Computed values

Formula & Space group & System & observed & Functional & Remark & Result \\
\hline
FeAu$_3$ & I4/mmm & - & FeAu3 (alloy, Fm-3m): saturation moment per atom = 0.725 μB & r²SCAN & - & net magnetic moment 0.86 μB/atom \\
Rh$_2$CuGa & Fm-3m & - & - & rev-vdW-DF2 & - & density of states within about 0.2 eV of the Fermi level 1.039 states/eV per atom; mean Fermi velocity 3.359 10⁵ m/s \\
Ni$_5$Cu & P4/mmm & - & - & PBEsol+DMFT & - & largest lasting moment of a d shell in the paramagnet 0.322 μB; largest instantaneous moment of a d shell 1.042 μB; mass enhancement of the quasiparticles 2.235 \\
Fe$_6$MnPdB$_4$ & Amm2 & - & - & r²SCAN & - & net magnetic moment 1.43 μB/atom \\
CuInAu$_2$Sn$_2$ & R3m & - & - & GGA-PBEsol & - & Drude plasma energy (mean over directions) 6.382 eV; Drude plasma energy (in the basal plane) 6.474 eV; Drude plasma energy (along c) 6.194 eV; resistivity times mean free path, ρλ (mean over directions) 12.79 10⁻¹⁶ Ω m²; resistivity times mean free path, ρλ (in the basal plane) 12.44 10⁻¹⁶ Ω m²; resistivity times mean free path, ρλ (along c) 13.55 10⁻¹⁶ Ω m² \\
RbAu$_2$PSe$_4$ & I222 & pressurized to 1.5 GPa & - & HSE & - & calculated band gap 1.76 eV \\
Li$_6$SbO$_5$I & F-43m & lattice parameters set to Li$_6$PO$_5$I values & - & DD-r²SCANH & - & calculated smallest direct gap 5.566 eV \\
Ag4Au2TaNbS8 & P-4m2 & - & - & r²SCAN & - & volume 27.3 Å³/atom \\
NaRb$_2$TlCl$_6$ & R-3 & - & - & GGA-PBEsol & without LO-TO splitting & highest zone-center phonon frequency 260 cm-1 \\
KHBr$_2$ & R-3m & - & - & r²SCAN+D3(BJ) & - & volume 35.3 Å³/atom \\
Sc2AlInO6 & P21/c & - & - & r²SCAN+rVV10 & - & formation energy -3.20 eV/atom \\
BSF & R3m & - & - & r²SCAN+D3(BJ) & - & formation energy -1.62 eV/atom \\
MgLa3O & Pm-3m & - & - & PBEsol+SOC & doubtful & density of states within about 0.2 eV of the Fermi level 0.734 states/eV per atom \\
Hf$_2$GaN & P6$_3$/mmc & - & - & GGA-PBEsol & - & volume 15.1 Å³/atom \\
InGa$_3$P$_2$Sb$_2$ & P3m1 & under biaxial strain of +1.5% in the (0001) plane & - & optB88-vdW & - & calculated band gap 0.00 eV \\
Lu$_2$Si$_2$O$_7$ (lutetium pyrosilicate) & Fd-3m & - & - & GGA-PBEsol & - & bulk modulus 245 GPa \\